- B2 AlPd (Pm-3m): PET-MAD-S 1.6 (machine-learned potential) E<sub>form</sub> -0.90 eV atom⁻¹ [experiment: AlPd (phase not stated): formation enthalpy = -180 kJ/mol]
- B<sub>6</sub>N<sub>5</sub>P (P-6m2): PBE+D3 (remark: doubtful: it includes the strain energy of another functional's geometry) E<sub>form</sub> -0.50 eV atom⁻¹
- Si<sub>5</sub>C<sub>3</sub> (Cm): r²SCAN a-axis length 10.90 Å, b 3.198 Å, c-axis length 5.739 Å, density 2.971 g/cm³, ⟨d<sub>NN</sub>⟩ 1.946 Å, β angle of the conventional unit cell 99.67 °
- PtAl<sub>2</sub> (Fm-3m), keeping the PtIn<sub>2</sub> lattice: MS2 density of states within about 0.2 eV of the Fermi energy 0.446 states/eV per atom, ⟨v<sub>F</sub>⟩ 9.409 10⁵ m/s
- BaCaTi<sub>2</sub>O<sub>6</sub> (P4/mmm), +0.75% equibiaxial strain in (001): GGA-PBEsol (remark: doubtful) directionally averaged hole effective mass (harmonic mean) 1.148 m_0
- Li<sub>7</sub>TaO<sub>6</sub> (R3): GGA-PBEsol cell volume per atom 9.2 Å³ per atom
- zinc-blende GaN (F-43m): PET-OMat-S (machine-learned potential) cell volume per atom 11.8 Å³ per atom [experiment: GaN (P63mc): volume = 11.52 Å³/atom (diffraction)]
- tetragonal CsO<sub>2</sub>, -1% equibiaxial strain in (001): GGA-PBEsol (remark: without LO-TO splitting) highest Γ-point phonon frequency 1190 1/cm [experiment: unstrained CsO2 (I4/mmm): highest zone-centre phonon = 1136 cm⁻¹ (single crystal, Raman)]